First-principles data

Within GGA-PBEsol, Zn2ScAl3O8 (R-3m) (same cell size and shape as Zn2ScGa3O8) is found to have a frequency of the lowest Γ-point optical mode (negative values denote imaginary frequencies) of 152.4 1/cm.
Within PET-OMat-S (machine-learned potential), SrZn2P2 (I4/mmm) (remark: without LO-TO splitting) is found to have a highest Γ-point phonon frequency of 289 1/cm. As measured, SrZn2P2 (P-3m1) has a highest zone-centre phonon of 313 cm⁻¹ (film, Raman).
Within GGA-PBEsol, Ba9TeSe2 (C2/m) is found to have a calculated E_gap of 0.00 eV.
Within PET-MAD-S 1.6 (machine-learned potential), ZrHfZn (I4mm) is found to have a single-crystal elastic constant C44 of 76.99 GPa, a Poisson's ratio (Voigt–Reuss–Hill average) of 0.352, an aggregate compressional wave velocity VP of 3.877 km/s, a shear sound speed (polycrystalline) of 1.853 km/s and an elastic Debye temperature θD of 229.1 K.